{"formula": "CsInSe₂", "sg": "No. 15", "xc": "r2SCAN", "mean nearest-neighbour (NN) distance of indium for a coordination number of 4 [Å]": 2.608}
{"formula": "ordered In₀.₅Al₀.₅As₀.₅Sb₀.₅", "sg": "No. 17", "xc": "HSE06", "formation enthalpy [eV per atom]": -0.3}
{"formula": "LaPt4Zn2", "sg": "I4/mmm", "case": "on the lattice of LaNi4Zn2", "xc": "rMS-RPBEl", "calculated Eg [eV]": 0.0}
{"formula": "TaAuPtNi", "sg": "No. 119", "xc": "PET-OMat-S (machine-learned potential)", "lowest optical phonon frequency at Γ (imaginary shown as negative) [cm^-1]": 89.84}
{"formula": "MoN", "sg": "No. 194", "experiment": "MoN (P63mc): volume 10.01 Å³/atom (diffraction)", "xc": "HSE06", "average volume per atom [Å³/atom]": 10}
{"formula": "4H-Ag", "sg": "No. 194", "case": "+1.2% uniaxial strain along [11-20]", "xc": "HISS", "lowest optical phonon frequency at Γ (imaginary shown as negative) [cm^-1]": 43.46}
{"formula": "Ag2ZnSnS4", "sg": "I-42m", "case": "+1% biaxial strain in the (110) plane, other dimensions held", "xc": "PBEsol", "lowest optical phonon frequency at Γ (imaginary shown as negative) [cm^-1]": 47.74}
{"formula": "Hf₆CNO", "sg": "No. 149", "case": "-1.5% uniaxial strain along [1-100]", "xc": "MS-B86bl", "average DOS within approximately ±0.2 eV of the Fermi level [states/eV per atom]": 0.654}